Simulation summary

Rh2Pt(110) slab (space group I4/mmm, No. 139), thickness t = 9.5 Å | HSE12 | work function φ: 5.43 eV
LiScI4 (space group C2/m), Se substituting for I (next to 1 Li and 2 Sc), 1 in 24 | r2SCAN+D3(BJ) | unit-cell edge length a: 15.38 Å | lattice parameter b: 4.103 Å | unit-cell edge length c: 7.240 Å | mean dopant–neighbour distance over the 3 closest atoms: 2.597 Å | relative change in volume per atom: -1.476 %
rhombohedral BiI3 (space group R-3) | r2SCAN+D3(BJ) | V/N: 43.6 A^3/atom [experiment: volume 42.23 Å³/atom (diffraction)]
Rb2CaSn2Se4 (space group C2/m, No. 12) | HSE06 hybrid DFT | theoretical band gap E_g: 1.18 eV
CrRh5 (space group P-62m, No. 189) | optB88-vdW | mean density of states in a window of roughly ±0.2 eV centred on E_F: 1.193 states/eV per atom
Rb2PdO2 (space group Cmc2_1, No. 36) | r2SCAN-L | m_e*: 2.49 m_e
Zr2TiCu, (110) film, about 11 Å thick, with Ag for the outermost Cu | HSE06 hybrid DFT | theoretical band gap E_g: 0.00 eV
Ba5SrS6 (space group C2/m) | HSE06 hybrid DFT (remark: doubtful) | m_e*: 0.43 m_e
AuCu3Al2 (space group I41/amd), (001) surface, 5.7 Å film | BLYP (remark: doubtful) | mean density of states in a window of roughly ±0.2 eV centred on E_F: 0.279 states/eV per atom
InGa3BP5 (space group R3m, No. 160) | GGA-PBEsol | elastic constant C44: 43.99 GPa | ν_VRH: 0.265 | H_V (empirical estimate): 7.324 GPa | speed of sound (longitudinal, polycrystalline): 6.009 km s⁻¹ | transverse sound velocity v_t of the polycrystalline aggregate: 3.398 km s⁻¹ | θ_D from elastic constants: 419.0 K
La2Cd2PSbO2 (space group P4mm, No. 99), N atom occupying an O lattice site, 1 of 8 replaced | GGA-PBEsol | ΔE_sub: 3.97 eV
SrO2 (space group Cmcm), Na substituting for Sr, 1 in 16 | GGA-PBEsol | ΔE_sub: 3.86 eV